Task: estimate the r2SCAN result for KAlICl3 (space group No. 62).
Answer: calculated E_g 4.88 eV

Task: estimate the HSE06 result for KPF6 (space group No. 176).
Answer: calculated E_g 9.93 eV

Q: What does r2SCAN give for LaRhSn (space group No. 62)?
A: The formation energy is -0.93 eV atom⁻¹.

Task: estimate the HSE06 result for Li3ZnInSi2 (space group Pmm2).
Answer: calculated E_g^dir 0.49 eV

Q: What does r2SCAN+rVV10 give for ZrBrCl (space group No. 62) (NM calculation)?
A: The volume is 24.3 Å3/atom.

Q: What does r2SCAN give for PuO3 (space group Pm-3m)?
A: The volume is 17.1 Å3/atom.

Task: estimate the r2SCAN result for Ba2OsO5 (space group No. 123).
Answer: mass density 6.68 g/cm3 and cohesive energy (E_coh) 5.51 eV atom⁻¹

Q: What does r2SCAN+U give for Sr5FeCr2O8 (space group No. 47)?
A: The maximum on-site magnetic moment is 3.37 μ_B, the saturation magnetisation μ_0M_s is 0.00 T and the FM stabilisation energy against the most favourable competing order is -184 meV per magnetic atom.

Q: What does r2SCAN give for Li2HfWO6 (space group No. 146)?
A: The formation energy is -2.79 eV atom⁻¹.

Q: What does PBE give for Gd2MgCu2 (space group No. 127)?
A: The maximum on-site magnetic moment is 7.02 μ_B, the saturation magnetisation μ_0M_s is 0.00 T, the unsigned degree of spin polarisation at E_F is 0.0 % and the FM stabilisation energy against the most favourable competing order is -17 meV per magnetic atom.

Q: What does r2SCAN give for KCH3 (space group No. 186)?
A: The mass density is 1.43 g/cm3, the energy relative to competing phases is 78 meV atom⁻¹ and the cohesive energy (E_coh) is 3.27 eV atom⁻¹.

Task: estimate the r2SCAN+rVV10 result for K2CaHfSe4 (space group No. 13).
Answer: formation energy -1.78 eV atom⁻¹

Q: What does r2SCAN+rVV10 give for CdSO4 (space group No. 63)?
A: The volume is 12.8 Å3/atom.
Experimentally, CdSO4 (Pmn21) has a volume of 12.12 Å³/atom (diffraction).

Task: estimate the PBEsol+U+V (U and V by linear response) result for Cs2CoO3 (space group C2/m) (element: Co).
Answer: highest PBEsol+U+V on-site magnetic moment 2.77 μ_B

Q: What does r2SCAN give for NiS2 (space group R-3m)?
A: The mass density is 4.13 g/cm3, the cohesive energy (E_coh) is 3.88 eV atom⁻¹ and the DOS at E_F is 0.052 per eV per atom.
Experiment gives NiS2 (vaesite, pyrite type, Pa-3) a density of 4.45 g/cm³ (X-ray density from cell).

Task: estimate the r2SCAN result for RbRhIrF6 (space group Pmmm).
Answer: mass density 5.48 g/cm3, energy relative to competing phases 268 meV atom⁻¹ and cohesive energy (E_coh) 3.82 eV atom⁻¹

Q: What does r2SCAN give for Y3ZrRh4 (space group No. 123)?
A: The compression modulus is 128 GPa.

Q: What does r2SCAN+rVV10 give for Gd2CBr (space group No. 166)?
A: The calculated E_g is 0.00 eV.

Q: What does r2SCAN+rVV10 give for Li2TcCl6 (space group R-3)?
A: The magnetization M is 0.00 Bohr magnetons per atom.

Q: What does r2SCAN give for Co15Ni8B6 (space group No. 225)?
A: The maximum on-site magnetic moment is 2.24 μ_B, the saturation magnetisation μ_0M_s is 1.09 T, the unsigned degree of spin polarisation at E_F is 36 % and the FM stabilisation energy against the most favourable competing order is 33 meV per magnetic atom.

Task: estimate the LDA against the same mixture result for CoTiO2(OH)3 (space group No. 1) (compare: mixture).
Answer: LDA energy relative to the mixture of competing phases 63 meV atom⁻¹

Q: What does r2SCAN give for YPtBi (space group F-43m)?
A: The mass density is 10.87 g/cm3, the energy relative to competing phases is -183 meV atom⁻¹, the cohesive energy (E_coh) is 5.20 eV atom⁻¹ and the DOS at E_F is 0.01 per eV per atom.

Q: What does r2SCAN+rVV10 give for Li3PS4 (space group Pmn21)?
A: The mass density is 1.93 g/cm3, the energy relative to competing phases is -16 meV atom⁻¹ and the cohesive energy (E_coh) is 3.67 eV atom⁻¹.

Task: estimate the r2SCAN result for CsCl-type CsF.
Answer: formation energy -2.78 eV atom⁻¹
Measurements on CsF (Fm-3m) find a formation enthalpy of -555.1 kJ/mol (298 K).

Q: What does r2SCAN give for Ba2La4CuPtO10 (space group No. 65)?
A: The calculated E_g^dir is 1.61 eV.

Q: What does PBE give for Li3Bi (space group No. 194)?
A: The calculated E_g is 0.43 eV.
In experiments on Li3Bi (Fm-3m), the band gap is 0.7 eV (thermal gap).

Task: estimate the r2SCAN result for K2NaAlH5 (space group No. 38).
Answer: formation energy -0.29 eV atom⁻¹

Task: estimate the PBEsol result for CrCl2F (space group No. 71).
Answer: frontier d-band width W 1.26 eV, largest transfer integral within the frontier d-band manifold 0.168 eV and spread of the on-site energies of the frontier d orbitals 0.19 eV

Task: estimate the r2SCAN result for Cr2ReOsB2 (space group No. 42).
Answer: mass density 12.94 g/cm3, energy relative to competing phases 67 meV atom⁻¹, cohesive energy (E_coh) 6.08 eV atom⁻¹ and DOS at E_F 0.50 per eV per atom

Task: estimate the r2SCAN result for Cs6AuBiF (space group No. 216).
Answer: compression modulus 8 GPa

Q: What does r2SCAN+D4 give for LaTeBr (space group No. 62)?
A: The volume is 30.4 Å3/atom.

Task: estimate the r2SCAN result for Li2Cr3O6 (space group No. 12).
Answer: magnetization M 0.00 Bohr magnetons per atom